Simulation summary

When C4H10N4Se2 in P21/c is calculated with vdW-DF-cx, the computed band gap is 2.53 eV. When MgMn2Hg2Te5 in Imm2 (on the lattice of MgCd2Hg2Te5) is calculated with DFT-PBEsol, the computed band gap is 0.00 eV. When Zn3STe2 in Imm2 is calculated with DFT-HSE06, the computed band gap is 2.04 eV. Measurements on K2Ti4O9 (C2/m) find a band gap of 3.54 eV (optical absorption edge). We ran mBEEF on K2Ti4O9 in C2/m and found that its computed band gap is 3.70 eV. We ran PBEsol+U on La2TeS in R-3m and found that its computed band gap is 0.00 eV. Experimentally, unstrained Li3Sb (α, Na3As type, P63/mmc) has a band gap of 1.0 eV (thermal gap, approximate). We ran PBEsol+SOC on hexagonal Li3Sb (+2.4% biaxial strain in the (0001) plane) and found that its computed band gap is 0.34 eV. We ran DFT (LDA) on alpha-CF4 in C2/c (at 3 GPa) and found that its computed band gap is 9.56 eV. When Ir2Rh3Ag in P3m1 is calculated with DFT-PBEsol, the computed band gap is 0.00 eV. When C11H24Cl6Ga2Te2 in P-1 is calculated with LC-ωPBE, the computed band gap is 10.26 eV. We ran DFT (LDA) on Ag8Al2P in C2/m (on the lattice of Pd8Al2P) and found that its computed band gap is 0.00 eV. We ran DFT-HSE06 on Zn2Si2P3Sb in C2 and found that its computed band gap is 1.55 eV. We ran DFT-r2SCAN on Sn5Se3Te2 in R-3m (on the lattice of Ge5Se3Te2) and found that its computed band gap is 0.00 eV. We ran DFT (LDA) on 1T-HfTe2 (-0.8% uniaxial strain along [11-20]) and found that its computed band gap is 0.00 eV. When LiHSe in Cc is calculated with DFT-HSE06, the computed band gap is 3.82 eV. We ran DFT-PBEsol on Co2PtPd in P4/mmm (+1% uniaxial strain along [001]) and found that its computed band gap is 0.00 eV. We ran DFT-PBEsol on GaAlSb2 in R3m and found that its computed band gap is 0.42 eV. When Pb2SnSSe2 in P-3m1 is calculated with mBEEF, the computed band gap is 0.40 eV. We ran r2SCAN-L on Nb3MoSe2Te6 in P3m1 (-1.5% uniaxial strain along [1-100]) and found that its computed band gap is 0.00 eV. When ZnGaAlSe2TeS in P1 is calculated with vdW-DF3-opt1, the computed band gap is 1.38 eV. We ran DFT-HSE06 on SiS2 in C2221 and found that its computed band gap is 3.72 eV. We ran mTASK on Li9BiSb2 in Immm (-0.75% biaxial strain in the (001) plane) and found that its computed band gap is 2.13 eV. As measured, AgGaSe2 (I-42d) has a band gap of 1.8 eV (powder, optical band gap). When AgGaSe2 in R-3m is calculated with DFT-r2SCAN, the computed band gap is 0.36 eV. When MnNi2Bi in P4/mmm is calculated with DFT-PBEsol (remark: doubtful: it relaxed to a cell whose proportions differ from the given one's by over 8%), the computed band gap is 0.00 eV. When TiNiSi4 in F222 is calculated with DFT-PBEsol, the computed band gap is 0.00 eV. We ran r2SCAN0 on TlMgSbBr6 in P312 and found that its computed band gap is 4.25 eV. When Mg5ZnS2Te4 in Cm is calculated with DFT-HSE06, the computed band gap is 2.62 eV. We ran DD-RSH-CAM+SOC on Sb2Se2Te in R-3m (+2% uniaxial strain along [11-20]) and found that its computed band gap is 0.47 eV. We ran PBEsol+DMFT on V3Se4 in P-1 (+2.25% uniaxial strain along [100]) and found that its computed band gap is 0.00 eV. We ran evGW@r2SCAN on HfSn4S4Se6 in P3m1 (-1% biaxial strain in the (0001) plane) and found that its computed band gap is 1.31 eV. We ran DFT-HSE06 on Rb2SiAsP in Ima2 (on the lattice of K2SiAsP) and found that its computed band gap is 1.89 eV. When C5H8NO3PS in P21/c is calculated with DFT (LDA), the computed band gap is 2.33 eV. When CuGa4AlTe8 in P-42m (+1.5% uniaxial strain along [001]) is calculated with DFT-HSE06, the computed band gap is 1.04 eV.